{"compound": "Rh6PdHg3Ga6", "space_group": "P4/mmm", "method": "a learned potential, on slabs that it relaxed and DFT didn't", "Wulff-averaged surface energy from slabs optimized by a machine learning interatomic potential without DFT relaxation [J/m^2]": 1.11, "relative area of the predominant {hkl} family on the equilibrium crystal shape (ECS), from MLIP-optimized slabs without DFT reoptimization [%]": 51, "equilibrium morphology flatness from MLFF-optimised slabs without DFT re-optimisation": 2.25, "Wulff shape elongation (MLIP-relaxed slabs, no DFT relaxation)": 1, "ECS sphericity from MLFF-relaxed slabs without DFT relaxation": 0.80}
{"compound": "PbHf7Zr8O32 (lead hafnium zirconium oxide)", "space_group": "#121", "method": "HSE", "calculated band gap with SOC [eV]": 4.24}
{"compound": "LaSbTe (0 0 1)", "space_group": "#129", "system": "slab: large", "method": "BEEF-vdW, on RPBE's structures", "adsorption energy ΔE_O calculated with the BEEF-vdW functional [eV]": 0.12}
{"compound": "SrCu2O2 (strontium copper oxide)", "space_group": "#141", "method": "r²SCAN", "G-modulus [GPa]": 29, "Young's modulus (Y) [GPa]": 79}
{"compound": "Fe4CoGa4", "space_group": "I4/mmm", "method": "r²SCAN", "B_0 [GPa]": 140}
{"compound": "bismuth orthoarsenate", "space_group": "#15", "method": "r²SCAN", "magnetization M [μ_B/atom]": 0.00}
{"compound": "CoNi5RuPt5 intermetallic", "space_group": "#47", "system": "hydrogen at an interstitial site", "method": "r²SCAN", "binding energy of an extra hydrogen atom to the host lattice [eV]": -0.19, "change in cell volume induced by one extra hydrogen atom [Å^3]": 1.4, "change in the cell's net magnetic moment due to a single hydrogen interstitial [μB]": -1.24, "total moment difference M_tot(host) − M_tot(host + one H atom) [μB]": 1.24}
{"compound": "Sr18Co12O35 (strontium cobalt oxide)", "space_group": "#1", "method": "r2SCAN+U", "remark": "the magnetic order is undecided", "maximum on-site magnetic moment [μB]": 2.79, "magnetisation μ_0M [T]": 0.00, "magnetic energy difference ΔE = E_other − E_FM (lowest-energy other order) [meV per magnetic atom]": -131}
{"compound": "MgCdZn2Be4Te8", "space_group": "P1", "method": "r²SCAN", "B_0 [GPa]": 51}
{"compound": "Be3ScN3 (beryllium scandium nitride)", "space_group": "#148", "method": "r²SCAN", "B_0 [GPa]": 206}
{"compound": "alpha-lithium metagallate", "system": "hydrogen at an interstitial site", "method": "the study of a defect in HSE06 (on r2SCAN+rVV10's structures)", "interstitial H donor level below the CBM (HSE06) [eV]": 0.80, "defect acceptor charge transition level (CTL) relative to E_V from the HSE06 hybrid functional [eV]": 5.20, "deepest defect level from the nearest band edge (HSE06) [eV]": 0.80}
{"compound": "K2CuVSe4 (potassium copper vanadium selenide)", "space_group": "#70", "system": "(0 1 3) face", "method": "r2SCAN+rVV10", "γ_surf [J/m^2]": 0.30}
{"compound": "Bi2Mg6O9 (bismuth magnesium oxide)", "space_group": "#2", "system": "element: O, temperature: 1200, vacancies: 2", "method": "PET-MAD corrected by r2SCAN, by classical dynamics", "base-10 logarithm of the oxygen tracer diffusivity D* (or its upper bound) at 1200 K and 2% vacancies on the O sublattice, by MD using a DFT-corrected machine-learning potential [cm²/s]": -5.89, "log10 partial ionic conductivity of oxygen at 1200 K with 2% of O sites unoccupied (DFT-corrected force-field MD, value or upper bound) [S/cm]": -0.28, "Arrhenius activation energy of oxygen diffusivity with 2% of oxygen sites unoccupied from MD simulations using a DFT-corrected machine-learning potential [eV]": 0.52}
{"compound": "AuCd-type NbPt", "method": "r²SCAN", "magnetization M [μ_B/atom]": 0.00}
{"compound": "Tb6InSi2", "space_group": "Immm", "method": "r²SCAN", "B_0 [GPa]": 62}
{"compound": "Li2AgSb (lithium silver antimonide)", "space_group": "#63", "method": "r2SCAN+rVV10", "average volume per atom [Å3/atom]": 20.4, "expt.": "Li2AgSb (F-43m): volume 17.83 Å³/atom (diffraction)"}